First-principles data

According to r²SCAN+rVV10, the (11-20) surface of VWCN (R3m) (6.0 Å film) has a density of states N(E) averaged over approximately E_F ± 0.2 eV of 0.445 states/eV per atom.

At the SevenNet-0 (machine-learned potential) level, ThB12 (Fm-3m) shows a cell volume per atom of 8.5 Å^3/atom.

According to PET-MAD-S 1.6 (machine-learned potential), zinc blende CdTe (F-43m, No. 216) has a cell volume per atom of 35.2 Å^3/atom. In the lab, CdTe (F-43m) shows a volume of 34.01 Å³/atom (diffraction).

At the DFT-PBEsol level, a (010) film of HfVO4 (about 13 Å thick ({110} on the underlying tetragonal axes)) shows a computed VBM–CBM gap of 0.00 eV.

According to DFT-PBEsol, the neutral point defect P(i) in Al5 Ga1 P6 (Pm, No. 6) (24-atom supercell, elemental reference states) has a formation energy of 3.34 eV.

According to LAK, the (100) facet of Na1 P1 Zn1 (P4/nmm, No. 129) (t_film = 12.0 Å) has an E_vac − E_CBM of 2.59 eV.

According to DFT (r2SCAN), the point defect Sb(Si) (next to 4 Sn) in Ge1 Si2 Sn1 (Pmm2, No. 25) (1/12 substitution) (remark: doubtful) has an energy of substitution of 0.55 eV.

According to DFT-PBEsol, the point defect Sr(Ba) (site 2 of 2) in Ba3 Hf2 O9 Sn1 (P4/mmm, No. 123) (1/6 substitution) has a lattice parameter a of 4.137 Å, a c of 12.35 Å, an average of the 12 shortest interatomic distances from the doping site of 2.901 Å and a relative change in volume per atom of -0.625 %.